Calculated properties

| compound | symmetry | system | method | average volume per atom [A^3/atom] | observed |
|---|---|---|---|---|---|
| Eu₂OTe | R3̄m | - | MACE-MPA-0 (machine-learned potential) | 24 | - |
| KF | Fm-3m | at 4 GPa | PET-MAD-S 1.6 (machine-learned potential) | 17 | KF (Fm-3m) at ambient pressure: volume 19.11 Å³/atom (diffraction) |
| Sn₂Si₄C₅Ge | Pm | +2.4% uniaxial strain along [100] | PET-OMAD-S (machine-learned potential) | 13 | - |
| Bi2S3 | R-3m | - | r²SCAN+D4 | 26 | Bi2S3 (Pnma): volume 25.36 Å³/atom (diffraction) |
| CdHgAsBr | R3m | -1.2% uniaxial strain along [0001] | DFT (r2SCAN) | 32 | - |
| ordered PbZnS₀.₇₅Te₁.₂₅ | P3m1 | - | MACE-MPA-0 (machine-learned potential) | 33 | - |
| CoPd₂Ni₃ | C2 | -3% uniaxial strain along [001] | DFT-PBEsol | 12 | - |
| InAlO₃ | Cm | -3% biaxial strain in the (001) plane | MACE-MPA-0 (machine-learned potential) | 11 | - |
| Co₅Pd | P3̄m1 | - | MACE-MPA-0 (machine-learned potential) | 12 | - |
| WSnTe4 | P-6m2 | - | rev-vdW-DF2 | 28 | - |
| Ga₂Te₃ | R3̄m | - | PBE+D3(BJ) | 26 | - |
| spinel ZnIn₂O₄ | Fd3̄m | -1% biaxial strain in the (001) plane | DFT-PBE | 13 | - |
| Au4MgGe | P-6m2 | - | SevenNet-l3i5 (machine-learned potential) | 18 | - |
| In₄LiF₅ | R3̄m | - | DFT-PBEsol | 15 | - |
| SnCSi₂O₈ | C2 | -1.5% biaxial strain in the (001) plane | DFT-PBE | 12 | - |
| Cu2InGaO4 | P-3m1 | - | PET-OMat-S+D3(BJ) (machine-learned potential) | 13 | - |